{"formula": "Li₃PSeS₃", "sg": "Amm2", "xc": "hybrid DFT (HSE06)", "calculated E_gap [eV]": 3.47}
{"formula": "Li₂NbTaO₆", "sg": "R3̄", "xc": "HSE06@PBE", "calculated minimum direct band gap [eV]": 4.847}
{"formula": "VSnSe₂S₂", "sg": "P3m1", "case": "-1.5% uniaxial strain along [1-100]", "xc": "PBE+D3(BJ)", "mean lateral strain ε_lat [%]": 0.510}
{"formula": "Sr₂RuNbO₆", "sg": "I4/m", "case": "+0.75% biaxial strain in the (001) plane", "xc": "hybrid DFT (HSE06)", "largest single-site spin moment (m_max) [Bohr magnetons]": 0.668}
{"formula": "NiAg", "sg": "P6̄m2", "xc": "DFT (PBE)", "average electron speed at the Fermi level [10⁵ m/s]": 2.917}
{"formula": "K2NiF4-type Ca2SiO4", "sg": "I4/mmm", "case": "+2% biaxial strain in the (110) plane", "xc": "DFT (r2SCAN)", "average electron effective mass [mₑ]": 0.64}
{"formula": "beta-FeB", "sg": "Pnma", "xc": "MS2", "average DOS within approximately ±0.2 eV of the Fermi level [states/eV per atom]": 0.551, "spin polarization P close to the Fermi level [%]": -60.23, "largest single-site spin moment (m_max) [Bohr magnetons]": 1.230, "experiment": "ordered moment = 1.1 μB (for Fe, 4 K, magnetisation)"}
{"formula": "SiGe", "sg": "Pm", "xc": "DFT (PBE)", "calculated minimum direct band gap [eV]": 0.350}